[r²SCAN] BaCd₂BeO₄(110) in I-42m: surface formation energy = 0.77 J m⁻²
[r²SCAN] NaTcO3 in Pnma: formation enthalpy = -1.77 eV/atom
[r²SCAN] Fe2GaB2 in I41/amd: magnetic moment per atom = 0.60 μ_B/atom
[r²SCAN] Ag₃₁CuS₁₆(120) in Amm2 (remark: perhaps lowered by a distortion): surface formation energy = 0.42 J m⁻²
[HSE06 with spin-orbit coupling] CuHgBeGaTe₄ in I-4: calculated band gap Eg = 1.40 eV
[r²SCAN] SrNiO₂ in Cmcm, nonmagnetic calculation: volume = 13.8 A^3/atom; vs expt.: SrNiO2 (Cmcm): volume 14.34 Å³/atom (diffraction)
[r²SCAN] Mn2Co2RhSb2 in P-4m2: magnetic moment per atom = 0.00 μ_B/atom
[G0W0@HSE06 (with r²SCAN's spin-orbit coupling added)] Cs₉PTe₃ in Pm-3m, start: HSE06: min. Eg^dir (G0W0+SOC, HSE06 start) = 1.80 eV, G0W0+SOC offset of the lowest direct gap above the band gap (HSE06 starting point) = 0.00 eV
[r²SCAN+rVV10] Y₂MgTe₄ in Fd-3m: magnetic moment per atom = 0.00 μ_B/atom
[r²SCAN+rVV10, with faces that a learned potential relaxed and DFT didn't] CsIn₂Te₄ in C2/m: 5 nm particle formation energy from slabs optimized with a machine learning potential rather than DFT = -0.548 eV/atom
[HSE06] SrLaAlO₄ in Cmcm: calculated smallest direct gap = 4.60 eV, calculated electronic band gap Eg with SOC included = 4.60 eV
[HSE06] MgSnF₆ in R-3: calculated band gap Eg = 7.50 eV
[r²SCAN] La₅O₂NS₄ in C2/m: formation enthalpy = -2.81 eV/atom
[r²SCAN+rVV10] CsCuWTe₄ in I-4: shear modulus = 13 GPa, Young's modulus = 31 GPa
[r²SCAN+rVV10] Sc₃Ta₃Os₈Sn₂ in Pm-3m: magnetic moment per atom = 0.00 μ_B/atom
[r²SCAN+rVV10] MgCd₄O₅ in I4/mmm: shear modulus = 61 GPa, Young's modulus = 162 GPa
[RPA on RPBE's orbitals, for r²SCAN's lowest face] Ba₂Nb₄O₇ in I4/mmm: E_surf (RPA) = 0.72 J m⁻²
[r²SCAN] Na2Li2Sr2CaSi2N6 in Cm, (112) surface (remark: may be polar): surface formation energy = 0.83 J m⁻²
[r²SCAN] YBiMgSiO₆ in Pc: formation enthalpy = -2.76 eV/atom
[r²SCAN+rVV10] TaS₃ in P-1: formation enthalpy = -0.89 eV/atom
[r²SCAN+D4] Li₂Bi₂GaO₅(OH)₅ in P1: volume = 10.1 A^3/atom
[r²SCAN] Ni₃Pd₂Au in P-1: shear modulus = 49 GPa, Young's modulus = 134 GPa
[r²SCAN] Ir2Ga in Pbam, neutral Ir vacancy: net magnetic moment of the vacancy supercell relative to the pristine supercell = 0.00 Bohr magnetons
[r²SCAN] RuTeSe in Pbca: formation energy of the most stable exchange antisite pair = 4.68 eV